Calculated properties

Formula	Space group	Case	Method	Calculated Eg^dir [eV]	expt.
Cs2LiAlCl6	Fm-3m	+1.5% biaxial strain in the (111) plane	r2SCAN meta-GGA	4.634	-
ScInSb2S6	R3m	-	PBE0	1.805	-
CdCl2-type MgCl2	-	-	DSH	9.015	band gap = 9.2 eV
γ-TaNO	-	biaxial ε∥ = +2.4%, (100) plane	HSE06 hybrid DFT	3.340	unstrained TaNO (C2/m): smallest direct gap = 2.59 eV (powder, optical)
ordered Cu2Si0.5Ge0.5S3	Cm	constrained to the Cu4SiGeSe6 lattice	HSE06 hybrid DFT	0.369	-
MgScIrPb	F-43m	-	HSE06 hybrid DFT	0.669	-
Ge2MgSe2Te	Immm	-	HISS+SOC	1.445	-
Mg2ZnS3	Cc	on the lattice of Mg2ZnSe3	r2SCAN meta-GGA	2.891	-